crystal & symmetry & system & method & remark & result & observed \\
\hline
tetragonal Nd$_{4}$OsRu$_{3}$Si$_{4}$ & P$\bar{4}$m2, no. 115 & - & DFT-r2SCAN & - & formation enthalpy -0.8 eV atom⁻¹ & - \\
Si: silicon with 3 N added and 1 Si removed, in charge state +1, structure b23367 & - & - & DFT-r2SCAN & - & energy difference ΔE with respect to the starting configuration -1.79 eV & - \\
marcasite FeS$_{2}$ & Pnnm, no. 58 & (101) face & r2SCAN+rVV10 & - & IE (semilocal DFT) 5.18 eV; semilocal electron affinity χ = E$_{vac}$ − E$_{C}$ 3.83 eV & - \\
tetragonal S$_{2}$Sr & I4/mcm, no. 140 & (112) face & r2SCAN+rVV10 & - & ionization energy 4.0 eV & - \\
monoclinic BrCuIn$_{2}$Se$_{3}$ & Cm, no. 8 & - & DFT-r2SCAN & - & calculated band gap 0.7 eV & - \\
trigonal NRuV & P3m1, no. 156 & (0001) face & r2SCAN+rVV10 & - & surface energy γ 2.4 J/m2 & - \\
tetragonal O$_{2}$Ti & I$\bar{4}$2d, no. 122 & (110) face, against: Si & r2SCAN+rVV10 & - & ionization potential (same functional as the slab calculation) 7.21 eV; electron affinity calculated with the slab's functional 3.32 eV & O2Ti (P42/mnm): ionisation energy = 7.67 eV (single crystal, (110) face, UPS work function plus XPS valence-band edge); O2Ti (phase not stated): electron affinity = 4.8 eV (single crystal, (110) face, derived from measured work function minus bulk Fermi level depth, UPS and conductivity) \\
TlCdGaS4 & I-4 & - & DFT-HSE06 & - & calculated smallest direct gap 2.18 eV & - \\
4H-SiC, doped with 10^19.3 cm⁻³ Al, grown at 1350 °C with anion share 0.6 and 10^−1 bar of hydrogen & - & - & VASP (PBEsol with hybrid band edges) & hydrogen from H2 or its compound with the anion, whichever gives it the lower chemical potential & log₁₀(p/cm⁻³) 16.59; acceptor energy level 0.354 eV; log₁₀(compensating charge density/cm⁻³) 17.16; solute supersaturation Δμ 0.266 eV & - \\
Os$_{3}$Pd overlayer on Os(0001) (300 °C, 100 Pa) & - & - & our DFT code (PBE) & - & energy of the most favorable exchange with the second layer 1.20 eV; O + H reaction barrier 1.72 eV; ΔE‡(OH + H) 0.96 eV; base-10 logarithm of the cleaning time in seconds 2.54 & - \\
MgCd3S3Te on GaIn3As4 at −1.5% strain, cation first & - & - & DFT-PBEsol & - & absolute barrier strain 1.08 % & - \\
monoclinic AcBaNa$_{3}$O$_{4}$ & Cm, no. 8 & - & DFT-r2SCAN & - & magnetic moment 0.0 μB/atom & - \\
tetragonal AlMn & P4/nmm, no. 129 & - & DFT-PBE & - & magnetic moment 0.0 μB/atom & - \\
hexagonal NaO$_{2}$Ta & P6$_{3}$/mmc, no. 194 & - & r2SCAN+rVV10 & - & density 9.15 g/cm³; formation energy with respect to competing phases -1 meV atom⁻¹; cohesive energy 6.26 eV atom⁻¹ & - \\
orthorhombic Bi$_{2}$Np & Cmce, no. 64 & - & DFT-r2SCAN & - & formation enthalpy -0.5 eV atom⁻¹ & - \\
monoclinic N$_{4}$NaTa$_{2}$Y & P2/m, no. 10 & - & DFT-PBE & - & volume per atom 12 Å³ per atom & - \\
tetragonal DyFeSi & P4/nmm, no. 129 & (001) face & DFT-r2SCAN & - & surface energy γ 0.8 J/m2 & - \\
hexagonal (2H) AlGaN$_{2}$ of thickness 5 µm and dopant concentration 1.8·10¹⁶ cm⁻³ & - & - & DFT-PBEsol & - & energy above the parent binary compounds 7.9 meV atom⁻¹ & - \\
BaPdP & P63/mmc & - & DFT-r2SCAN & - & magnetic moment 0.0 μB/atom & - \\
hexagonal Pt$_{2}$SbSn & P$\bar{6}$m2, no. 187 & - & DFT-PBEsol & - & formation enthalpy -0.5 eV atom⁻¹ & - \\
orthorhombic BaCoN & Cmcm, no. 63 & (110) face & DFT-r2SCAN & - & energy barrier for dissociating gaseous NH$_{3}$ on the surface (r²SCAN) 0.00 eV; energy barrier for NH$_{3}$ dissociation from the molecularly adsorbed state (r²SCAN) 0.28 eV; DFT-r2SCAN transition-state energy for bond cleavage in NH$_{3}$ -0.27 eV; ΔE$_{ads}$ of undissociated NH$_{3}$ at the r²SCAN level -0.54 eV; E$_{FS}$(NH$_{3}$ dissociation, adjacent fragments, r²SCAN) -0.73 eV & - \\
Ba4Pd9Ag4 & R-3m & (0001) surface & DFT-r2SCAN & - & surface energy γ 0.3 J/m2 & - \\
annealed Ga-doped Si (Ga content 10^18.7 cm⁻³, growth temperature 750 °C, hydrogen pressure during growth 10^−1 bar, annealing temperature 300 °C) & - & - & VASP (PBEsol with hybrid band edges) & an upper limit & log₁₀(compensating charge density/cm⁻³) 12 & - \\
trigonal AuBa$_{4}$Pt$_{3}$ & P$\bar{3}$m1, no. 164 & (0001) face & DFT-r2SCAN & - & surface energy γ 0.6 J/m2 & - \\
tetragonal CaPd$_{6}$Sn & P4/mmm, no. 123 & - & DFT-r2SCAN & - & density 9.99 g/cm³; formation energy with respect to competing phases 28 meV atom⁻¹; cohesive energy 4.25 eV atom⁻¹; D(E$_{F}$) 0.41 per eV per atom & - \\
LiAcTe2 & Fm-3m & (111) surface & r2SCAN+rVV10 & - & ionization energy 4.9 eV & - \\
GaSb (dopant: Be, doping density: 10^20.18/cm³, growth: 700 °C at anion share 0.6) & - & - & VASP (PBEsol) & - & log₁₀(p/cm⁻³) 20.18; acceptor energy level 0.0100 eV; solute supersaturation Δμ -0.160 eV & - \\
orthorhombic Cu$_{2}$MoNbTi$_{2}$ & Pmma, no. 51 & - & DFT-r2SCAN & - & volume per atom 15 Å³ per atom & - \\
trigonal La$_{3}$O$_{5}$PTh & P3m1, no. 156 & - & DFT-PBE & - & density 6.95 g/cm³; formation energy with respect to competing phases 64 meV atom⁻¹; cohesive energy 6.94 eV atom⁻¹ & - \\
Rh3Ag/Rh(111), 100 °C & - & - & RPBE energies in a Boltzmann average over cells with 0 to 3 CO & - & CO* coverage 0.50 ML & - \\
monoclinic B$_{2}$Ni$_{2}$Sm & C2/c, no. 15 & - & DFT-r2SCAN & 4f levels left out & calculated band gap 0.0 eV & - \\
Chevrel phase CaMo$_{6}$S$_{8}$ & - & - & DFT-r2SCAN & - & volume per atom 19 Å³ per atom & - \\